DFT results

Formula, Symmetry, System, measured, Functional, Remark, Average volume per atom [Å^3/atom]
monoclinic N2OTiZr, Cm, at 5 GPa, -, DFT-PBEsol, -, 10.6
hexagonal N2S2SiV2, P-6m2, -2.4% biaxial strain in the (0001) plane, -, r²SCAN+rVV10, -, 11.0
monoclinic GeNiPdSi, P21/m, +3% biaxial strain in the (001) plane, -, CHGNet 0.3.0 (machine-learned potential), -, 14.5
ScYN2, P4/mmm, -, -, DFT-PBE, -, 13.2
rhombohedral GeMg2O6Ti, R3, -, -, PET-OMat-S (machine-learned potential), -, 10.3
HfWSi4, C2/m, -, -, DFT (LDA), -, 14.3
zinc-blende AgI, -, -, volume = 34.31 Å³/atom (diffraction), GFN1-xTB (tight binding), -, 36.0
rhombohedral Pb3Si7, R3m, -, -, PET-MAD-S 1.6 (machine-learned potential), -, 26.0
rock-salt NSc, -, at 5 GPa, NSc (Fm-3m) at ambient pressure: volume = 11.46 Å³/atom (diffraction), DFT (LDA), -, 10.6
monoclinic ordered PbSn2S0.5Se2.5, Cm, -1% uniaxial strain along [001], -, DFT-r2SCAN, -, 27.9
Gd2TiN3, Immm, +2% biaxial strain in the (100) plane, -, DFT-PBEsol, -, 13.2
orthorhombic Hf2Si4TiV, Pmmm, -, -, MACE-MPA-0 (machine-learned potential), -, 15.5
rhombohedral ordered InP0.6As0.2Sb0.2, R3m, -, -, GFN1-xTB (tight binding), -, 28.2
orthorhombic GeHfSiTa, Pmm2, at 16 GPa, -, DFT-r2SCAN, -, 15.6
monoclinic PdSi2Ti, P21/m, -0.8% biaxial strain in the (100) plane, -, DFT-PBE, -, 15.1
LiLaSn2O6, Fm-3m, -, -, MACE-MPA-0+D3(BJ) (machine-learned potential), -, 13.1
rhombohedral ordered Ga0.5In0.5P0.5Sb0.5, R3m, -, -, rev-vdW-DF2, -, 28.2
TaP, P-6m2, +1.2% biaxial strain in the (0001) plane, -, PET-OMat-S (machine-learned potential), -, 16.2
trigonal CrMo2N4V, P-3m1, -, -, DFT-PBE, doubtful, 9.3
GaAl5As6, Pm, -, -, GFN1-xTB (tight binding), -, 22.1
monoclinic GeHfSiV, Cm, -, -, PET-OMAD-S (machine-learned potential), -, 15.5
triclinic GeSSe, P1, -, -, SevenNet-0 (machine-learned potential), doubtful: it relaxed to a cell whose proportions differ from the given one's by over 8%, 27.4
MoWSe2Te2, P3m1, -, -, rev-vdW-DF2, -, 22.9
orthorhombic CoNiSi2, Pmn21, +2% biaxial strain in the (100) plane, -, GFN1-xTB (tight binding), -, 13.0